Calculated properties

DFT-PBEsol gives Ag<sub>2</sub>Au<sub>5</sub> [R-3m, rhombohedral] (remark: without LO-TO splitting) a maximum zone-center phonon frequency (no LO-TO splitting) of 169 cm^-1.
DFT-PBEsol gives Pd<sub>4</sub>PtSe [C2/m, monoclinic] (remark: without LO-TO splitting) a maximum zone-center phonon frequency (no LO-TO splitting) of 215 cm^-1.
MACE-MPA-0 (machine-learned potential) predicts that Hf<sub>4</sub>CO<sub>2</sub>N [P4/mmm, tetragonal] (remark: without LO-TO splitting) has a maximum zone-center phonon frequency (no LO-TO splitting) of 509 cm^-1.
DFT-PBEsol gives potassium trisulfide [Cmc2<sub>1</sub>, orthorhombic] (+1.6% uniaxial strain along [100]) (remark: without LO-TO splitting) a maximum zone-center phonon frequency (no LO-TO splitting) of 449 cm^-1.
MACE-MPA-0 (machine-learned potential) gives Mg<sub>2</sub>Zn<sub>5</sub>O<sub>7</sub> [Imm2, orthorhombic] (Imm2 order with 29% unlike pairs) (remark: without LO-TO splitting) a maximum zone-center phonon frequency (no LO-TO splitting) of 555 cm^-1.
PET-OMat-S (machine-learned potential) gives V<sub>4</sub>CrRu<sub>3</sub> [P4/mmm, tetragonal] (remark: without LO-TO splitting) a maximum zone-center phonon frequency (no LO-TO splitting) of 317 cm^-1.
DFT-PBEsol gives Ag<sub>3</sub>Cu<sub>3</sub>Sn<sub>2</sub> [Pmmm, orthorhombic] (remark: without LO-TO splitting) a maximum zone-center phonon frequency (no LO-TO splitting) of 175 cm^-1.
PET-OMat-S (machine-learned potential) predicts that ZrZnPbAl [Pmmm, orthorhombic] (remark: without LO-TO splitting) has a maximum zone-center phonon frequency (no LO-TO splitting) of 259 cm^-1.
PET-MAD-S 1.6 (machine-learned potential) predicts that InSbF<sub>6</sub> [C2/m, monoclinic] (remark: without LO-TO splitting) has a maximum zone-center phonon frequency (no LO-TO splitting) of 549 cm^-1.
MACE-MPA-0 (machine-learned potential) predicts that In<sub>2</sub>TiN<sub>3</sub> [Cmmm, orthorhombic] (remark: without LO-TO splitting) has a maximum zone-center phonon frequency (no LO-TO splitting) of 473 cm^-1.
rVV10 predicts that C<sub>3</sub>H<sub>6</sub>CrN<sub>2</sub>O<sub>6</sub> [P2<sub>1</sub>/m, monoclinic] (at 2 GPa) (remark: without LO-TO splitting) has a maximum zone-center phonon frequency (no LO-TO splitting) of 3471 cm^-1.
SG4 gives ZnIn<sub>2</sub>GeAs<sub>4</sub> [I-42m, tetragonal] (remark: without LO-TO splitting) a maximum zone-center phonon frequency (no LO-TO splitting) of 252 cm^-1.
HSE06+D3(BJ) predicts that C<sub>6</sub>H<sub>3</sub>F<sub>3</sub> [C2/c, monoclinic] (at 6 GPa) (remark: without LO-TO splitting) has a maximum zone-center phonon frequency (no LO-TO splitting) of 3335 cm^-1.
PET-OMat-S (machine-learned potential) gives TaPtCoZn [F-43m, cubic] (remark: not the ground state; without LO-TO splitting) a maximum zone-center phonon frequency (no LO-TO splitting) of 181 cm^-1.
DFT-r2SCAN gives AlB2-type hafnium diboride [P6/mmm, hexagonal] (+3% uniaxial strain along [0001]) (remark: without LO-TO splitting) a maximum zone-center phonon frequency (no LO-TO splitting) of 833 cm^-1.
DFT-PBEsol predicts that Fe<sub>14</sub>AlGa [Cmmm, orthorhombic] (remark: without LO-TO splitting) has a maximum zone-center phonon frequency (no LO-TO splitting) of 406 cm^-1.
PET-OMat-S (machine-learned potential) gives NaAg2TlSe2 [P-3m1] (remark: without LO-TO splitting) a maximum zone-center phonon frequency (no LO-TO splitting) of 148 cm^-1.
rev-vdW-DF2 gives Ga2SeS [R3m] (remark: without LO-TO splitting) a maximum zone-center phonon frequency (no LO-TO splitting) of 326 cm^-1. Experiment gives GaSe0.5S0.5 (alloy, layered hexagonal, P63/mmc) a highest zone-centre phonon of 340 cm⁻¹ (Raman spectroscopy).
SevenNet-0 (machine-learned potential) gives VZn<sub>3</sub> [P6<sub>3</sub>/mmc, hexagonal] (remark: without LO-TO splitting) a maximum zone-center phonon frequency (no LO-TO splitting) of 195 cm^-1.
optB86b-vdW gives CsCl-type CoFe (remark: without LO-TO splitting) a maximum zone-center phonon frequency (no LO-TO splitting) of 240 cm^-1.
rVV10 gives C8H9NSe [P-1] (remark: without LO-TO splitting) a maximum zone-center phonon frequency (no LO-TO splitting) of 3101 cm^-1.
DFT-PBEsol predicts that LaRuPbSi [P2<sub>1</sub>/m, monoclinic] (remark: without LO-TO splitting) has a maximum zone-center phonon frequency (no LO-TO splitting) of 398 cm^-1.
SevenNet-l3i5 (machine-learned potential) predicts that CoNi3 [I4/mmm] (remark: without LO-TO splitting) has a maximum zone-center phonon frequency (no LO-TO splitting) of 319 cm^-1.
PET-OMat-S (machine-learned potential) predicts that Nb<sub>6</sub>Mo<sub>5</sub>Ti [Immm, orthorhombic] (remark: without LO-TO splitting) has a maximum zone-center phonon frequency (no LO-TO splitting) of 252 cm^-1.